1. LiVO2 [Fd-3m]: DFT (r2SCAN) compression modulus 144 GPa
2. MgZnAlO2(BO3) [Pbam]: DFT (r2SCAN) compression modulus 187 GPa
3. alpha-Bi2O3: r2SCAN+D4 compression modulus 62 GPa [measured: bulk modulus 85.4 GPa (alpha, monoclinic, powder, 300 K, high-pressure synchrotron XRD)]
4. KTi3Sn2Sb3 [P6/mmm]: r2SCAN+rVV10 compression modulus 43 GPa
5. Ti6NiPd [Pm-3]: DFT (r2SCAN) compression modulus 138 GPa
6. CdGeO3 ilmenite [R-3]: DFT (r2SCAN) compression modulus 176 GPa
7. NaFeAs2O7 [P21/c]: r2SCAN+U compression modulus 67 GPa
8. NiPd3AuCdAl3 [Amm2]: DFT (r2SCAN) compression modulus 149 GPa